Simulation summary

Formula & Symmetry & Case & Method & Result & measured \\
\hline
BiSbTe$_{3}$ & #160 & - & HSE06 & calculated least direct gap 0.48 eV & - \\
B$_{2}$O$_{6}$SnTi & #148 & - & HSE06 & calculated least direct gap 3.14 eV & - \\
CdIn2SnP4 & I-42m & - & HSE06+D3 & calculated least direct gap 1.48 eV; calculated band gap with spin-orbit coupling 1.46 eV; density 4.93 g/cm³; energy above competing phases 1 meV/atom & - \\
Sr2GeTe2S2 & P21/m & - & HSE06 & calculated least direct gap 1.40 eV & - \\
Ag$_{2}$GeMgTe$_{4}$ & #121 & - & HSE06 & calculated least direct gap 0.80 eV & - \\
GaAlO3 & R32 & - & r2SCAN & calculated least direct gap 5.11 eV & GaAlO3 (alloy, R-3c): band gap 6.45 eV (film, XPS energy-loss onset) \\
NaScSi2O6 & C2/c & - & r2SCAN & calculated least direct gap 5.81 eV & - \\
AgCuSiTe$_{4}$Zn & #7 & - & HSE06 & calculated least direct gap 1.74 eV; density 5.65 g/cm³; energy above competing phases -12 meV/atom & - \\
BaLi$_{2}$SnTe$_{4}$ & #121 & - & HSE06 & calculated least direct gap 1.22 eV & - \\
ordered Cd$_{0.5}$Zn$_{0.5}$GeAs$_{2}$ & #82 & - & HSE06 & calculated least direct gap 0.71 eV; calculated band gap with spin-orbit coupling 0.62 eV & - \\
BiClO$_{3}$Ti & #62 & - & HSE06 & calculated least direct gap 4.39 eV; density 5.37 g/cm³; energy above competing phases 58 meV/atom & - \\
ClF$_{2}$In & #136 & - & HSE06 & calculated least direct gap 4.57 eV & - \\
BiCaRb & #129 & - & r2SCAN+rVV10 & calculated least direct gap 1.56 eV; calculated band gap with spin-orbit coupling 1.11 eV & - \\
FNbO$_{4}$Zr & #17 & - & r2SCANh & calculated least direct gap 4.54 eV; density 4.79 g/cm³; energy above competing phases 36 meV/atom & - \\
CoK$_{2}$O$_{2}$ & #14 & - & HSE06 & calculated least direct gap 3.64 eV & - \\
BaF$_{10}$Zr$_{2}$ & #15 & - & HSE06 & calculated least direct gap 8.30 eV & - \\
sodium aluminum sulfate (NaAl(SO$_{4}$)$_{2}$) & #12 & - & HSE06 & calculated least direct gap 8.19 eV & - \\
B2Te3 & Cc & no spin & r2SCAN+rVV10 & calculated least direct gap 1.06 eV & - \\
3R-molybdenum diselenide & - & - & HSE06 & calculated least direct gap 1.89 eV & MoSe2 (P63/mmc): smallest direct gap 1.55 eV (single crystal, 300 K, A exciton transition energy, exciton binding not added, piezoreflectance) \\
Ba$_{2}$Sb$_{3}$ & #14 & - & HSE06 & calculated least direct gap 0.90 eV & - \\
Mo$_{2}$O$_{9}$Zn$_{3}$ & #11 & - & HSE06 & calculated least direct gap 4.58 eV & - \\
O$_{7}$Ta$_{2}$Zn$_{2}$ & #227 & - & HSE06 & calculated least direct gap 3.67 eV; calculated band gap with spin-orbit coupling 3.46 eV & - \\
chalcopyrite ZnSiAs2 & I-42d & - & HSE06 & calculated least direct gap 1.77 eV; calculated band gap with spin-orbit coupling 1.70 eV & smallest direct gap 2.12 eV (300 K, reflectance spectra), band gap 1.7 eV \\
AgBiO$_{2}$ & #11 & - & HSE06 & calculated least direct gap 2.95 eV & - \\